## BeCd2ZnTe4 [#160], (0001) biaxial strain, ε = +1%
PET-OMAD-S (machine-learned potential) results
softest optical mode frequency at q = 0 (negative if unstable): 27.91 cm⁻¹

## Li2HgGeS2Te2 [#42]
DFT-HSE06 results
softest optical mode frequency at q = 0 (negative if unstable): 14.33 cm⁻¹

## CuBC4N4 [#215], (111) biaxial strain, ε = +2.4%
DFT-r2SCAN results
softest optical mode frequency at q = 0 (negative if unstable): 88.72 cm⁻¹
mean high-frequency relative permittivity: 3.095
directionally averaged long-wavelength refractive index: 1.759
Δn (n_e − n_o): -0.030

## IrCo3Al4 [#123]
PET-OMat-S (machine-learned potential) results
softest optical mode frequency at q = 0 (negative if unstable): 98.86 cm⁻¹

## In2Ga2PAs3 [#160], (10-10) biaxial strain, ε = +2%
DFT-PBEsol results
softest optical mode frequency at q = 0 (negative if unstable): 37.91 cm⁻¹

## Mo3Co [Pm-3n], on the lattice of Mo3Al
DFT-PBEsol results
softest optical mode frequency at q = 0 (negative if unstable): 99.53 cm⁻¹

## Pb2Ge3C [#8], keeping the Sn2Ge3C lattice
PET-OMAD-S (machine-learned potential) results
softest optical mode frequency at q = 0 (negative if unstable): 30.85 cm⁻¹

## beta-Si3N4 [P63/m], at 9 GPa
DFT-PBEsol results
softest optical mode frequency at q = 0 (negative if unstable): 166.2 cm⁻¹
Tr(κ_L)/3 at room temperature: 132.4 W/m·K
κ_L (⊥ c, 300 K): 85.92 W/m·K
lattice thermal conductivity κ_L along c at room temperature: 225.5 W/m·K
isotopically pure lattice thermal conductivity κ_pure at room temperature, averaged over x, y and z: 137.3 W/m·K
observed: Si3N4 (P63/m) at ambient pressure: thermal conductivity = 29 W/(m K) (ceramic, hot-pressed sintered body), thermal conductivity = 69 W/(m K) (in the basal plane, 300 K); Si3N4 (β, P63/m) at ambient pressure: thermal conductivity = 180 W/(m K) (along c, from thermal diffusivity)

## BaAu3Ag2 [#191]
DFT-HSE06 results
softest optical mode frequency at q = 0 (negative if unstable): 31.46 cm⁻¹

## CdHgSe2 [#8], (001) biaxial strain, ε = +1.5%
DFT-PBEsol results
softest optical mode frequency at q = 0 (negative if unstable): 22.53 cm⁻¹

## Au3Ag2 [#12], at p = 8 GPa
DFT-r2SCAN results
softest optical mode frequency at q = 0 (negative if unstable): 68.42 cm⁻¹

## CuSn [#11]
DFT-PBEsol results
softest optical mode frequency at q = 0 (negative if unstable): 85.27 cm⁻¹

## CdThF6 [#225]
DFT-PBEsol results
softest optical mode frequency at q = 0 (negative if unstable): 21.45 cm⁻¹
mean high-frequency relative permittivity: 2.082
directionally averaged long-wavelength refractive index: 1.443
Δn (n_e − n_o): 0.000

## NiAl4Ge [P4/mmm]
DFT-r2SCAN results
softest optical mode frequency at q = 0 (negative if unstable): 131.2 cm⁻¹

## Ti4ZrN4 [I4/m], -4.5% biaxial strain in the (001) plane, other dimensions held
GFN1-xTB (tight binding) results
softest optical mode frequency at q = 0 (negative if unstable): 237.9 cm⁻¹

## Na2IrNi [#160]
HSE06+D3(BJ) results
remark: doubtful: the run may have ended in a false, metastable or unconverged electronic or spin state
softest optical mode frequency at q = 0 (negative if unstable): -442.2 cm⁻¹